Simulation summary

| Compound | Symmetry | Functional | Cell volume per atom [A^3/atom] | expt. |
|---|---|---|---|---|
| CoV2S4 | C2/m | r2SCAN meta-GGA | 14.3 | - |
| La2Fe2O3S2 | I4/mmm | SevenNet-0 (machine-learned potential) | 16.8 | - |
| Au3In | Pmmn | MACE-MPA-0 (machine-learned potential) | 19.0 | volume 17.98 Å³/atom (diffraction) |
| Be3ZnTe3S | R3m | PET-MAD-S 1.6 (machine-learned potential) | 21.8 | - |
| Ag2SiTe3 | Cmc21 | r2SCAN meta-GGA | 30.4 | - |
| DyAgPb | P63mc | DFT (PBEsol) | 24.4 | - |
| PtTeSe4 | P-1 | rVV10 | 25.7 | - |
| MgZn2SSe2 | Cm | DFT (PBEsol) | 22.4 | - |
| Y3AlN | Cmcm | DFT (PBEsol) | 21.3 | - |
| Hf3C | P6322 | r2SCAN meta-GGA | 18.1 | - |
| Sc4CSe2S | Cmmm | HISS | 17.8 | - |
| NbRu3Ni2Al4 | Amm2 | r2SCAN+rVV10 | 13.2 | - |
| Cs2K2ZnSb2 | R-3m | DFT (PBEsol) | 45.7 | - |
| UPt2Sn | P63/mmc | DFT (PBEsol) | 21.1 | - |
| NbCo5PtAl | Amm2 | r2SCAN meta-GGA | 12.5 | - |
| ZrNiCuSi2 | I-4m2 | r2SCAN+rVV10 | 13.8 | - |